Computed values

[rev-vdW-DF2] CrAlO2Cl2 (space group #25), two-dimensional (2D) nanosheet, thickness of 2 layers: energy of cleavage = 0.23 J/m²
[PBE+D3(BJ)] 2H-VS2, two-dimensional (2D) nanosheet, 1 layer thick: electron affinity χ = 5.90 eV
[PET-OMat-S (machine-learned potential)] Ti8C5 (space group #166), V_{Ti}⁰ (3-fold site), 26-atom simulation cell, C-rich chemical potentials: ΔEf = 2.74 eV
[optB88-vdW] MgZnCl4 (space group C2/m), Bi substituting for Mg, under +1.6% of biaxial strain in the (100) plane ({0001} on the underlying hexagonal axes), 1 in 6 (remark: doubtful: it includes the strain energy of another functional's geometry): substitution energy E_sub = 5.22 eV
[HSE06+D3(BJ)] In3AsSb2 (space group #119), (1 0 0) facet, d_slab = 9.0 Å: electron affinity χ = 3.76 eV
[DFT-LDA] MoSeTe (space group #12), two-dimensional (2D) nanosheet, thickness of 2 layers: E_vac − E_VBM = 5.15 eV
[DFT (PBEsol)] ordered Sc0.6In0.4N (space group #166), Ti_{Sc} (site 1 of 2), 11.1% Ti doping: a-axis length = 3.203 Å, unit-cell parameter c = 39.09 Å, average distance from the dopant site to its 6 nearest neighbors = 2.176 Å, relative change in volume per atom = -1.374 %
[HSE06@PBE] GeSi3 (space group R3m), (11-20) surface, 7.8 Å film, hydrogen-capped: E_vac − E_VBM = 5.05 eV
[PBE+D3(BJ)] WTe2 (space group #31), two-dimensional (2D) nanosheet, 1 layer thick: nearest-neighbor distance averaged over all atoms = 2.748 Å, separation of the outermost nuclei along the surface normal = 4.195 Å, a-axis length = 3.453 Å, cell length b = 6.265 Å
[DFT (PBE)] θ-Al2O3, (0 0 1) facet, d_slab = 11.0 Å: calculated min. direct gap = 2.762 eV; vs measured: bulk Al2O3 (hR10, R-3c): band gap 8.7 eV (ceramic, >99% purity)
[revPBE] Sn2GeSi9 (space group #157), V_{Si}⁰ (next to 1 Ge, 1 Si and 2 Sn), supercell size: 36 atoms, reference: pure elements (remark: doubtful: it includes the strain energy of another functional's geometry): ΔEf = 0.98 eV
[r2SCAN meta-GGA] ThGeO4 (space group I41/amd): low-frequency dielectric constant = 13.7
[HSEsol] Si-I, (1 1 1) facet, 12.6 Å thick hydrogen-passivated film: electron affinity χ = 3.60 eV
[PBE0@PBE] ordered Mg0.5Zn0.5O (space group #160), (11-20) facet, d_slab = 9.7 Å: calculated min. direct gap = 4.492 eV; vs measured: Mg0.5Zn0.5O (alloy, P63mc): band gap 4.5 eV (film)
[MEAM (force field)] Cu (space group #225), (1 1 0) facet, d_slab = 8.7 Å: γ_surf = 1.41 J/m²; vs measured: Cu (Fm-3m): mean surface energy 1.72 J/m² (at melting point)
[SevenNet-0 (machine-learned potential)] Cd2ZnTe3 (space group #44), (1 0 0) facet, d_slab = 4.5 Å: γ_surf = 0.13 J/m²
[DFT-LDA] InGaAlP3 (space group Cm), neutral Ga vacancy, 36-atom cell, from the pure elements (remark: doubtful: it includes the strain energy of another functional's geometry): ΔEf = 4.77 eV
[PBE+D3(BJ)] 2H-MoS2 (space group #194), W_{Mo}, (0001)-oriented, in-plane biaxial strain of +1.5%, 1 of 8 sites doped: a-axis length = 3.195 Å, unit-cell parameter c = 12.01 Å, average distance from the dopant site to its 6 nearest neighbors = 2.410 Å, relative change in volume per atom = 0.060 %
[r²SCAN+D3(BJ)] 1T-NbSe2 (space group P-3m1), Bi substituting for Nb, 25% Bi: a-axis length = 3.709 Å, unit-cell parameter c = 6.068 Å, average distance from the dopant site to its 6 nearest neighbors = 2.805 Å, relative change in volume per atom = 10.48 %
[r²SCAN+D3(BJ)] alpha-SnO (space group P4/nmm), sheet, 1 layer: E_vac − E_VBM = 5.72 eV; vs measured: SnO (P4/nmm): ionisation energy 4.65 eV (film, p-type, measured in air, photoelectron spectroscopy in air)
[DFT (PBE)] CdCoTe2 (space group R3m), (11-20) surface, 6.4 Å film (remark: not the ground state): mean density of states in a window of roughly ±0.2 eV centred on EF = 0.968 states/eV per atom, spin polarization around the Fermi energy = -17.77 %, largest single-site spin moment (m_max) = 1.897 μ_B
[DFT (PBEsol)] ordered Ga0.75Al0.25As0.75Sb0.25 (space group #25): V/N = 24.1 Å³ per atom
[revPBE] TiH2, (101) film, about 8 Å thick, with Cl for the outermost H: mean density of states in a window of roughly ±0.2 eV centred on EF = 0.401 states/eV per atom
[DFT (PBEsol)] Ag3In2BiO6 (space group #12), (0 1 0) facet, d_slab = 5.1 Å: calculated energy band gap = 1.15 eV